formula & space group & case & experiment & functional & remark & result \\
\hline
MgCd$_{2}$Sb$_{6}$(213) & I4$_{1}$22, no. 98 & - & - & r²SCAN+rVV10 & - & surface energy per unit area 0.53 J m-2 \\
potassium iododichloride & Pnma, no. 62 & - & - & HSE & - & theoretical bandgap energy 3.33 eV \\
NaFe$_{3}$(SO$_{4}$)$_{2}$(OH)$_{6}$ & C2, no. 5 & - & - & PBEsol+U & - & d$_{h}$ 4.0 pC/N; lowest eigenvalue of the piezoelectric strain tensor d$_{3jk}$ (field along polar axis 3) -0.3 pC/N; max. thickness-shear k² 0.3 % \\
Ba$_{3}$SrNiO$_{5}$ & P4/nmm, no. 129 & - & - & r²SCAN+U & without LO-TO splitting & highest-frequency Γ mode without LO–TO splitting 578 1/cm \\
CaPt$_{3}$O$_{6}$ & Immm, no. 71 & - & - & r²SCAN & without scattering by electrons & lattice contribution to the thermal conductivity along a at 300 K (Boltzmann transport, r2SCAN functional) 37.67 W/(m K); phonon thermal conductivity along b at 300 K from r²SCAN Boltzmann transport calculations 7.51 W/(m K); lattice thermal conductivity along the c axis at 300 K (BTE, r2SCAN) 11.25 W/(m K); average lattice thermal conductivity κ$_{L}$ at 300 K without isotope scattering (Boltzmann transport equation, r2SCAN) 19.06 W/(m K); lattice thermal conductivity along the most conductive direction at 300 K (BTE, r2SCAN) 37.67 W/(m K) \\
NdAsSe & Pnma & - & - & r²SCAN & - & V/N 24.4 Å³/atom \\
ZrPtSn & F-43m & temperature: 300, bands: hse06, carriers: holes, doping: 19 & - & phonons at Γ and the response to a field (r²SCAN) & - & static dielectric constant ε$_{s}$ (AMSET input) 19.7; effective polar phonon frequency in energy units 25 meV \\
Sr$_{17}$LaCoTi$_{6}$Ge$_{2}$O$_{36}$ & I4mm, no. 107 & - & - & r²SCAN, harmonic & - & minimum optical phonon frequency at q = 0 (r2SCAN, imaginary given as negative) 21 1/cm; frequency of the top phonon branch at Γ at the r2SCAN level, ignoring LO-TO splitting 655 1/cm; lowest r2SCAN phonon frequency at zone-boundary points q = G/2 (negative if imaginary) 11 1/cm; r2SCAN imaginary soft-mode frequency (most negative value, 0 if none) 0 1/cm; max. phonon freq. (r2SCAN) 841 1/cm; first moment of the normalized r2SCAN phonon density of states 303 1/cm \\
LiCaAsO$_{4}$(11$\bar{2}$0) & P31c, no. 159 & - & - & r²SCAN & - & surface energy per unit area 0.96 J m-2 \\
Zr$_{2}$CuSb$_{3}$ & P2$_{1}$/m, no. 11 & - & Zr2CuSb3 (P-4m2): volume 22.51 Å³/atom (diffraction) & r²SCAN & - & V/N 22.6 Å³/atom \\
W4Cu2Ga7Al2Ge & P-42m & - & - & r²SCAN & - & V/N 14.5 Å³/atom \\
SrBrF$_{5}$ & P2$_{1}$/m, no. 11 & - & - & PBE0 & - & net magnetic moment μ 0.00 μ_B/atom \\
calcium dioxide & Pa$\bar{3}$, no. 205 & - & - & r²SCAN+rVV10 & - & bulk modulus B 104 GPa \\
delafossite LuAgO$_{2}$ & - & - & - & r²SCANh & - & theoretical bandgap energy 3.29 eV \\
TlGdTi2O6 & Pmc21 & (001) surface & - & r²SCAN & - & surface energy per unit area 0.71 J m-2 \\
GaGeSe & R$\bar{3}$m, no. 166 & - & - & HSE06 with spin-orbit coupling & - & minimum direct gap minus fundamental gap from HSE06 with spin-orbit coupling 0.00 eV; HSE06 energy gap without minus with spin-orbit interaction 0.05 eV \\
C$_{10}$H$_{17}$ & P$\bar{1}$, no. 2 & - & - & the Bethe-Salpeter equation (on r²SCAN's bands) & - & BSE binding energy of the lowest singlet exciton 1.042 eV; singlet–triplet exchange splitting of the lowest exciton 2051.7 meV; energy difference ΔE between the first non-dark singlet state and the lowest singlet state 109 meV \\
aluminium nitride & - & - & - & at 0 K, r²SCAN & - & largest linear electro-optic coefficient at constant strain 2.40 pm/V; maximum clamped EO figure of merit n³r/ε$_{r}$ (ε$_{r}$ in the field direction) 2.37 pm/V; clamped (n³r)_max 21.6 pm/V \\
chalcopyrite MgSnAs2 & I-42d & - & - & r²SCAN+rVV10 & - & V/N 27.4 Å³/atom \\
Zn$_{3}$Si$_{4}$H$_{4}$Br$_{6}$ & P$\bar{3}$m1, no. 164 & - & - & r²SCAN+rVV10 & - & D$_{calc}$ 3.66 g cm⁻³; energy above the convex hull of competing phases 51 meV/atom; cohesive energy E$_{c}$ 2.99 eV per atom \\
Cs$_{4}$AgNi$_{2}$AuO$_{8}$ & Cm, no. 8 & - & - & r²SCAN+U & - & bulk modulus B 32 GPa \\
Ba2ZrTe2Se2 & Pbam & - & - & r²SCAN+rVV10 & - & D$_{calc}$ 5.40 g cm⁻³; energy above the convex hull of competing phases 36 meV/atom; cohesive energy E$_{c}$ 4.83 eV per atom \\
AlGe$_{8}$As(11$\bar{2}$0) & R3m, no. 160 & - & - & r²SCAN+rVV10 & - & surface energy per unit area 1.27 J m-2 \\
Rb5ErBr8 & C2/m & - & - & r²SCAN+rVV10 & - & ΔH$_{f}$ -2.01 eV per atom \\